Computed values

Formula; Symmetry; System; Theory; Remark; Volume [Å³ per atom]; observed
CaYSeS; P4/mmm; periodic 3/3 multilayer; r²SCAN; -; 23; -
Rh2Cu3Ni3; Pmmm; periodic 1/1 multilayer; PET-OMat-S (machine-learned potential); -; 12; -
ordered GaAs0.5P0.5; Pmc2_1; periodic 1/1 multilayer; HSE; -; 22; -
ordered Hf0.5Ti0.5Ag; P2_1/m; periodic 4/4 multilayer; GGA-PBEsol; -; 18; -
Si2Ge2N4SO; Cm; 2 + 2 superlattice; r²SCAN; -; 13; -
IrPtAl2; Fm-3m; periodic 1/1 multilayer; HSE; -; 14; -
Ru3P2; P-3m1; -; r²SCAN; -; 14; -
HfZrCSi; Pm; -; GGA-PBEsol; -; 15; -
PdPtNi6; P-6m2; 1 + 1 superlattice; EAM (force field); -; 12; -
LaCuHgAu; Amm2; periodic 1/1 multilayer; HISS; -; 23; -
TaNb3Co2Ni2; I4mm; periodic 1/1 multilayer; HSE; -; 14; -
copper aluminum telluride (CuAlTe2); I-42d; -; PET-MAD-S 1.6 (machine-learned potential); -; 27; -
ZrTiNb4Cd2; P-4m2; 1 + 1 superlattice; GGA-PBEsol; -; 18; -
TaTi; P-3m1; periodic 4/4 multilayer; vdW-DF-C09; -; 17; -
CaScCuSe3; P2_1/m; -; PET-OMat-S (machine-learned potential); -; 22; -
In2NbVO8; C2/m; 2 + 2 superlattice; PET-OMAD-S (machine-learned potential); -; 14; -
Sr2LiAgIn4Sn2; Amm2; periodic 1/1 multilayer; r²SCAN+SOC; -; 27; -
BeHgSiGeAs4; I-4; periodic 3/3 multilayer; r²SCAN; -; 22; -
Nb6CoRh; P-4m2; periodic 2/2 multilayer; HSE; -; 16; -
SnGeSi2C2; I-4m2; periodic 1/1 multilayer; r²SCAN; -; 16; -
ordered Fe3Si0.5Ge0.5; P-4m2; periodic 2/2 multilayer; GGA-PBEsol; -; 11; -
In3Ga3P4As2; C222; 2 + 2 superlattice; HSE; -; 24; -
PdCuTe2Se2; P2/m; 1 + 1 superlattice; SevenNet-0 (machine-learned potential); -; 22; -
PtMn4; I4/m; -; PET-OMat-S (machine-learned potential); not the ground state; 13; -
HfZrCdC; C2/m; periodic 2/2 multilayer; PET-OMat-S (machine-learned potential); -; 17; -
SnPbBiSbO4Cl2; Amm2; periodic 1/1 multilayer; GGA-PBEsol; -; 18; -
wurtzite mercuric telluride; P6_3mc; -; GGA-PBEsol; -; 35; HgTe (F-43m): volume 33.70 Å³/atom (diffraction)
ZrTaSeTe3; P3m1; -; r²SCAN+D3(BJ); -; 28; -
ZrTiGe2O8; I-4m2; periodic 1/1 multilayer; MACE-MPA-0 (machine-learned potential); -; 12; -
SrCaRh2O2; Pmmm; 2 + 2 superlattice; SevenNet-l3i5 (machine-learned potential); doubtful: it relaxed to a cell whose proportions differ from the given one's by over 8%; 18; -
ZrCuSi; Pnma; -; r²SCAN; -; 15; -
Mg4PdPtCu6; R-3m; periodic 1/1 multilayer; r²SCAN; -; 15; -